compound & symmetry & system & measured & theory & result \\
\hline
Cd$_2$O$_8$Sn$_3$ & C2/m & - & - & MACE-MPA-0 (machine-learned potential) & volume per atom 14 Å³/atom \\
CsCl-type AlRu & - & under biaxial strain of +1.5% in the (001) plane & - & DFT (PBE) & D(E) averaged from about 0.2 eV below to about 0.2 eV above E$_F$ 0.818 states/eV per atom; average electron speed at the Fermi level 5.386 10⁵ m/s; energy difference ΔE with respect to the unstrained lattice 6.217 meV atom⁻¹; average of the two in-plane principal stresses (tension taken as positive) 4.765 GPa \\
beta-Si3N4 & P63/m & +1.6% biaxial strain in the (11-20) plane & unstrained Si3N4 (P63/m): volume = 10.40 Å³/atom (295 K, diffraction) & DFT (PBEsol) & volume per atom 11 Å³/atom \\
As$_2$Ga$_3$P & Imm2 & - & - & PW91 & lowest optical phonon frequency at Γ (imaginary shown as negative) 75.72 cm-1 \\
AgBr$_2$I$_2$In & P2/m & - & - & MACE-MPA-0+D3(BJ) (machine-learned potential) & volume per atom 31 Å³/atom \\
ordered Zr$_{0.25}$Ti$_{0.75}$Si$_{0.75}$Ge$_{0.25}$ & Pm & ε$_{biax}$ = +2.4% in the (001) plane, all other strains zero & - & LDA (VWN) & D(E) averaged from about 0.2 eV below to about 0.2 eV above E$_F$ 0.332 states/eV per atom \\
Cu$_2$GaO$_4$Sc & P$\bar{3}$1m & - & - & MACE-MPA-0 (machine-learned potential) & volume per atom 12 Å³/atom \\
zinc-blende InAs & F-43m & - & volume = 27.79 Å³/atom (diffraction) & DFT (PBEsol) & volume per atom 28 Å³/atom \\
NaCl-type BrNa & - & - & band gap = 7.5 eV (rock-salt, approximate) & HSE06@PBE & calculated electronic band gap 5.2 eV \\
MoO$_6$Te & P4mm & - & - & WC & volume per atom 14 Å³/atom \\
In2SeS & - & sheet, +2% biaxial strain in its plane & - & HSE03 & calculated min. direct gap 1.910 eV \\
NiPtRu$_2$ & C2/m & lattice fixed to that of PtNiCu$_2$ & - & DFT (PBEsol) & mean nearest-neighbour distance 2.519 angstrom; average of the 12 shortest interatomic distances from the Ru site 2.579 angstrom \\
cubic BaO$_3$Ti & - & Pmmm initial structure & volume = 13.61 Å³/atom (diffraction) & PBE+U & volume per atom 13 Å³/atom \\
AsFe$_2$ & P4/nmm & ferromagnetic (100) planes stacked antiferromagnetically & - & DFT (PBEsol) & magnetization M 0.0 μB per atom \\
Zn4S3Se & R-3m & at 1.5 GPa & - & PET-OMAD-S (machine-learned potential) & volume per atom 16 Å³/atom \\
ordered W$_{0.75}$Mo$_{0.25}$S$_{1.5}$Te$_{0.5}$ & Pm & under biaxial strain of +0.75% in the (001) plane & - & PBE0@PBE & calculated electronic band gap 1.7 eV \\